Relaxed structures from a DFT study of Pb on Mg's site in MgAl2O4 (Fd-3m)

They can include metastable forms and reference structures, such as a clean host or a free molecule. Learned potentials proposed many of the starting structures, and made any amorphous part.

A periodic cell (Al24Mg11O48Pb, charge +1, net moment 1 μB), relaxed in HSE06:
84
Lattice="-8.0847 -4.0424 4.0424 -4.0424 4.0424 8.0847 -4.0424 8.0847 -4.0424" pbc="T T T"
Al -4.057 6.002 -2.004
O -5.972 6.154 -1.897
O -9.901 3.844 -0.207
O -4.161 6.154 -0.093
O -5.972 7.957 -0.092
Al -2.083 2.039 -0.022
Al -8.015 4.019 -0.021
Al -6.063 6.056 0.004
O -3.945 1.906 0.11
O -6.155 4.145 0.114
O -7.983 5.939 0.12
Mg -7.052 1.009 1
Pb -11.11 5.051 1.007
Mg -7.074 9.099 1.003
O -3.946 0.111 1.906
O -10.221 1.927 1.896
O -2.122 1.902 1.901
O -7.976 4.156 1.903
O -6.155 5.944 1.913
Al -2.084 -0.02 2.039
Al -4.045 2.023 2.023
Al -6.054 4.033 2.026
Al -8.015 6.078 2.04
O -8.201 -0.088 2.106
O -5.951 2.129 2.133
O -4.148 3.922 2.13
O -8.17 7.995 2.143
O -12.325 3.844 2.217
O -9.9 6.262 2.217
Mg -5.047 -1.011 3.027
Mg -9.086 3.027 3.032
Mg -5.047 7.072 3.029
O -8.279 -1.822 3.839
O -10.011 -0.088 3.917
O -4.149 2.13 3.929
O -5.945 3.931 3.929
O -8.17 6.184 3.948
O -9.975 7.995 3.947
Al -8.097 0.066 4.02
Al -6.054 2.025 4.035
Al -4.041 4.036 4.032
Al -8.075 8.09 4.043
Al -12.139 4.019 4.103
O -10.215 4.156 4.142
O -11.998 5.939 4.135
Al -10.077 6.079 4.103
O -6.167 8.187 4.148
O -6.175 0.103 4.157
O -7.964 1.926 4.153
O -7.96 10.012 4.158
Mg -7.068 5.041 5.05
Mg -11.115 9.099 5.044
Mg -11.117 1.009 5.066
O -7.96 0.103 5.943
O -6.17 1.927 5.948
O -12.003 4.145 5.963
O -3.918 4.158 5.953
O -10.204 5.944 5.963
O -7.97 8.187 5.95
Al -6.038 0.065 6.08
Al -8.082 2.026 6.064
Al -10.092 4.033 6.063
Al -12.113 6.055 6.055
O -14.015 6.154 6.145
O -12.21 7.957 6.146
O -9.984 2.129 6.167
O -8.188 3.931 6.173
O -5.965 6.185 6.152
Mg -9.091 -1.011 7.07
Mg -5.051 3.034 7.067
Mg -9.089 7.072 7.071
O -8.189 2.13 7.968
O -9.987 3.922 7.97
O -12.21 6.154 7.957
Al -10.095 2.023 8.073
Al -8.086 4.036 8.076
Al -14.122 6.002 8.06
O -10.212 0.111 8.172
O -12.008 1.906 8.173
O -6.165 4.159 8.2
Al -10.079 -0.02 10.033
O -10.217 1.902 9.996
Al -12.14 2.039 10.035
Al -14.147 4.049 10.098

A periodic cell (Al24Mg11O48Pb), relaxed in HSE06 with forces of up to 0.22 eV/Å left:
84
Lattice="-8.0847 -4.0424 4.0424 -4.0424 4.0424 8.0847 -4.0424 8.0847 -4.0424" pbc="T T T"
Al -4.084 6.018 -1.994
Al -6.129 8.049 -1.988
O -6.017 6.127 -1.882
O -9.861 3.798 -0.261
O -4.191 6.123 -0.062
O -6.016 7.939 -0.065
Al -2.082 2.05 -0.034
Al -8.038 3.999 -0.034
Al -6.086 6.045 0.012
O -3.956 1.907 0.107
O -6.174 4.13 0.12
O -7.996 5.925 0.125
Mg -7.047 1.005 0.993
Pb -11.122 5.039 1.006
Mg -7.094 9.101 1
O -3.96 0.104 1.909
O -10.238 1.928 1.89
O -2.144 1.901 1.903
O -7.983 4.143 1.907
O -6.177 5.933 1.925
Al -4.053 2.018 2.021
Al -6.075 4.028 2.027
O -8.221 -0.061 2.078
O -5.957 2.124 2.135
O -4.165 3.917 2.137
Al -8.043 6.081 2.051
O -8.163 8.016 2.153
O -12.389 3.797 2.267
O -9.869 6.304 2.258
Mg -5.064 -1.028 3.039
Mg -9.108 3.023 3.02
Mg -5.066 7.076 3.027
O -8.336 -1.773 3.792
O -10.049 -0.061 3.907
O -4.164 2.129 3.926
O -5.957 3.921 3.932
Al -8.119 0.053 4.008
Al -6.067 2.017 4.038
Al -4.052 4.035 4.036
O -8.159 6.194 3.969
O -9.975 8.016 3.965
Al -8.082 8.102 4.046
Al -12.162 3.999 4.09
O -10.221 4.143 4.145
O -12.002 5.925 4.132
Al -10.076 6.081 4.085
O -6.177 8.201 4.142
O -6.184 0.108 4.154
O -7.978 1.923 4.15
O -7.97 10.016 4.158
Mg -7.081 5.032 5.047
Mg -11.128 9.101 5.034
Mg -11.135 1.005 5.081
O -7.974 0.108 5.944
O -3.929 4.156 5.942
O -6.177 1.925 5.951
O -12.008 4.13 5.954
O -10.203 5.933 5.951
Al -12.116 6.045 6.042
Al -14.116 8.048 5.998
Al -6.079 8.104 6.049
O -7.985 8.201 5.951
Al -6.039 0.049 6.089
Al -8.09 2.017 6.061
Al -10.101 4.028 6.053
O -14.011 6.127 6.111
O -6.002 6.197 6.125
O -12.192 7.939 6.112
O -9.993 2.124 6.17
O -8.196 3.921 6.171
Mg -9.088 -1.028 7.064
Mg -5.053 3.041 7.075
Mg -9.101 7.077 7.062
O -12.19 6.123 7.937
O -8.201 2.129 7.964
O -9.99 3.917 7.963
Al -14.122 6.018 8.044
Al -10.106 2.019 8.074
Al -8.092 4.035 8.076
O -10.219 0.104 8.168
O -12.021 1.907 8.172
O -6.185 4.156 8.199
O -10.225 1.9 9.983
Al -12.162 2.05 10.046

A periodic cell (Al24Mg11O48Pb, charge +2), relaxed in DD-RSH-CAM:
84
Lattice="-8.0847 -4.0424 4.0424 -4.0424 4.0424 8.0847 -4.0424 8.0847 -4.0424" pbc="T T T"
Al -4.049 5.982 -2.014
O -5.942 6.18 -1.91
O -9.965 3.899 -0.142
O -4.149 6.183 -0.125
O -5.943 7.969 -0.123
Al -2.099 2.027 -0.012
Al -8.005 4.033 -0.011
Al -6.052 6.065 -0.006
O -3.943 1.9 0.116
O -6.157 4.16 0.111
O -7.981 5.943 0.116
Mg -7.069 1.009 1.008
Pb -11.117 5.056 1.005
Mg -7.074 9.095 1.005
O -3.941 0.118 1.899
O -10.226 1.914 1.897
O -2.118 1.895 1.894
O -7.981 4.168 1.893
O -6.155 5.948 1.897
Al -2.097 -0.01 2.025
Al -4.053 2.026 2.023
Al -6.048 4.035 2.023
Al -8.003 6.072 2.027
O -8.199 -0.12 2.136
O -5.955 2.137 2.135
O -4.15 3.921 2.127
O -8.201 7.966 2.134
O -12.265 3.899 2.158
O -9.961 6.205 2.161
Mg -5.046 -0.997 3.014
Mg -9.08 3.026 3.042
Mg -5.043 7.065 3.029
O -8.226 -1.881 3.896
O -9.986 -0.12 3.924
O -4.156 2.133 3.925
O -5.944 3.934 3.922
O -8.204 6.172 3.919
O -9.989 7.966 3.921
Al -8.092 0.077 4.03
Al -6.057 2.033 4.032
Al -4.046 4.036 4.026
Al -8.085 8.072 4.037
Al -12.134 4.032 4.118
O -10.229 4.168 4.141
O -12.006 5.943 4.142
Al -10.096 6.072 4.12
O -6.185 0.098 4.162
O -7.964 1.922 4.159
O -6.178 8.174 4.156
O -7.961 9.998 4.161
Mg -11.118 9.095 5.048
Mg -11.114 1.009 5.053
Mg -7.072 5.047 5.05
O -7.96 0.098 5.937
O -6.182 1.922 5.941
O -7.967 8.174 5.945
O -12.011 4.161 5.965
O -3.918 4.162 5.96
O -10.226 5.948 5.968
Al -6.054 0.078 6.068
Al -8.09 2.033 6.066
Al -10.099 4.035 6.075
Al -12.129 6.065 6.07
Al -6.059 8.071 6.064
O -9.987 2.136 6.168
O -8.2 3.934 6.178
O -14.033 6.18 6.18
O -5.941 6.171 6.181
O -12.245 7.969 6.179
Mg -9.109 -0.997 7.077
Mg -5.064 3.023 7.058
Mg -9.093 7.064 7.08
O -8.197 2.133 7.967
O -9.995 3.92 7.973
O -12.248 6.183 7.974
Al -10.1 2.026 8.069
Al -8.097 4.035 8.076
Al -14.137 5.982 8.073
O -10.223 0.118 8.181
O -12.007 1.901 8.179
O -6.162 4.162 8.205
Al -10.098 -0.009 10.026
O -10.228 1.896 10.005
Al -12.134 2.027 10.024

A periodic cell (Al24Mg11O48Pb, charge +1, net moment 1 μB), relaxed in DD-RSH-CAM:
84
Lattice="-8.0847 -4.0424 4.0424 -4.0424 4.0424 8.0847 -4.0424 8.0847 -4.0424" pbc="T T T"
Al -4.057 6.006 -2.004
O -5.969 6.157 -1.895
O -9.902 3.846 -0.205
O -4.163 6.157 -0.095
O -5.969 7.955 -0.096
Al -2.078 2.039 -0.022
Al -8.018 4.019 -0.022
Al -6.061 6.057 0.003
O -3.936 1.904 0.112
O -6.162 4.149 0.116
O -7.976 5.936 0.122
Mg -7.052 1.009 1
Pb -11.11 5.052 1.008
Mg -7.074 9.099 1.003
O -3.937 0.114 1.903
O -10.224 1.918 1.894
O -2.128 1.899 1.897
O -7.97 4.158 1.9
O -6.163 5.942 1.91
Al -2.08 -0.02 2.038
Al -4.045 2.024 2.022
Al -6.053 4.033 2.025
Al -8.019 6.078 2.04
O -8.203 -0.091 2.109
O -5.946 2.134 2.136
O -4.152 3.92 2.134
O -8.174 7.991 2.145
O -12.322 3.846 2.215
O -9.903 6.259 2.215
Mg -5.047 -1.01 3.026
Mg -9.085 3.026 3.032
Mg -5.046 7.072 3.029
O -8.276 -1.825 3.842
O -10.008 -0.091 3.915
O -4.153 2.134 3.924
O -5.941 3.927 3.925
O -8.173 6.186 3.944
O -9.973 7.991 3.944
Al -8.097 0.061 4.02
Al -6.053 2.027 4.035
Al -4.042 4.037 4.031
Al -8.076 8.087 4.041
Al -12.139 4.019 4.1
O -10.218 4.158 4.148
O -11.996 5.936 4.142
Al -10.078 6.078 4.099
O -6.178 0.11 4.16
O -7.962 1.917 4.156
O -6.171 8.194 4.152
O -7.956 10.003 4.161
Mg -7.068 5.042 5.049
Mg -11.115 9.099 5.044
Mg -11.117 1.009 5.066
O -7.957 0.109 5.939
O -6.173 1.918 5.945
O -3.915 4.162 5.947
O -7.966 8.194 5.946
O -12.002 4.149 5.955
O -10.208 5.942 5.955
Al -6.039 0.06 6.079
Al -8.083 2.027 6.064
Al -10.093 4.033 6.064
Al -12.114 6.057 6.057
O -14.012 6.157 6.149
O -12.213 7.955 6.149
O -9.982 2.134 6.171
O -8.193 3.927 6.176
O -5.963 6.187 6.155
Mg -9.091 -1.01 7.07
Mg -5.051 3.032 7.066
Mg -9.089 7.072 7.071
O -8.193 2.134 7.965
O -9.983 3.92 7.966
O -12.213 6.157 7.954
Al -10.095 2.024 8.072
Al -8.086 4.036 8.076
Al -14.122 6.006 8.06
O -10.215 0.114 8.18
O -12.005 1.905 8.181
O -6.17 4.162 8.203
Al -10.079 -0.02 10.038
O -10.22 1.899 9.99
Al -12.14 2.039 10.039
Al -14.145 4.046 10.1

A periodic cell (Al24Mg11O48Pb), relaxed in DD-RSH-CAM:
84
Lattice="-8.0847 -4.0424 4.0424 -4.0424 4.0424 8.0847 -4.0424 8.0847 -4.0424" pbc="T T T"
Al -4.084 6.016 -1.994
Al -6.131 8.048 -1.988
O -6.014 6.13 -1.877
O -9.854 3.791 -0.268
O -4.198 6.127 -0.065
O -6.013 7.934 -0.068
Al -2.082 2.051 -0.035
Al -8.037 3.999 -0.035
Al -6.089 6.043 0.014
O -3.951 1.904 0.11
O -6.179 4.132 0.123
O -7.994 5.923 0.129
Mg -7.051 1.006 0.991
Pb -11.123 5.042 1.005
Mg -7.09 9.099 1.001
O -3.955 0.108 1.905
O -10.24 1.927 1.888
O -2.147 1.899 1.9
O -7.979 4.145 1.905
O -6.182 5.929 1.923
Al -4.053 2.019 2.022
Al -6.075 4.027 2.027
Al -10.079 8.134 2.049
O -8.226 -0.063 2.081
O -5.954 2.126 2.137
O -4.168 3.915 2.141
Al -8.042 6.083 2.053
O -8.164 8.015 2.157
O -12.396 3.79 2.273
O -9.864 6.309 2.264
Mg -5.062 -1.026 3.038
Mg -9.106 3.022 3.022
Mg -5.066 7.076 3.027
O -8.341 -1.768 3.787
O -10.047 -0.063 3.902
O -4.166 2.131 3.924
O -5.955 3.917 3.929
Al -8.121 0.053 4.007
Al -6.066 2.016 4.037
Al -4.052 4.034 4.036
O -8.16 6.199 3.967
O -9.971 8.015 3.964
Al -8.082 8.104 4.046
Al -12.162 3.999 4.091
O -10.223 4.145 4.148
O -11.998 5.923 4.134
Al -10.074 6.083 4.086
O -6.181 8.206 4.145
O -6.187 0.111 4.158
O -7.974 1.917 4.154
O -7.968 10.014 4.16
Mg -7.081 5.036 5.047
Mg -11.127 9.099 5.038
Mg -11.136 1.006 5.077
O -7.97 0.111 5.941
O -6.181 1.919 5.947
O -12.005 4.132 5.949
O -3.927 4.159 5.939
O -10.204 5.929 5.946
O -7.983 8.206 5.947
Al -12.114 6.043 6.039
Al -14.116 8.048 5.996
Al -6.08 8.107 6.048
Al -8.09 2.016 6.062
Al -10.1 4.027 6.052
O -14.005 6.131 6.114
O -6 6.203 6.127
O -12.196 7.934 6.115
O -9.991 2.126 6.174
O -8.199 3.917 6.173
Mg -9.09 -1.026 7.065
Mg -5.055 3.039 7.073
Mg -9.101 7.076 7.062
O -12.193 6.127 7.93
O -8.204 2.131 7.962
O -9.987 3.915 7.96
Al -14.122 6.016 8.044
Al -10.106 2.019 8.075
Al -8.091 4.034 8.075
O -10.223 0.108 8.172
O -12.018 1.904 8.177
O -6.189 4.159 8.2
O -10.228 1.899 9.98
Al -12.163 2.051 10.045
